DFT-PBE predicts that LuB2C2 (#127) has an average volume per atom of 9.8 Å³ per atom. Experiment gives LuB2C2 (P4/mbm) a volume of 9.76 Å³/atom (diffraction).
r²SCAN+U predicts that Cs4NiO5 (#2) has an average volume per atom of 24.9 Å³ per atom.
r²SCAN+U predicts that MnRu2O6 (#162) has an average volume per atom of 10.8 Å³ per atom.
HSE06+D3 gives MgH2SO4F2 (#14) an average volume per atom of 11.6 Å³ per atom.
r²SCAN+U gives FeMoO4Br (#129) an average volume per atom of 18.4 Å³ per atom.
DFT-PBE predicts that ScInF6 (#163) has an average volume per atom of 15.2 Å³ per atom.
r²SCAN+U gives MnVF7 (#12) an average volume per atom of 14.1 Å³ per atom.
r²SCAN+rVV10 gives CsAgBr2 (P3221) an average volume per atom of 38.3 Å³ per atom. In experiments on CsAgBr2 (Cmcm), the volume is 33.86 Å³/atom (diffraction).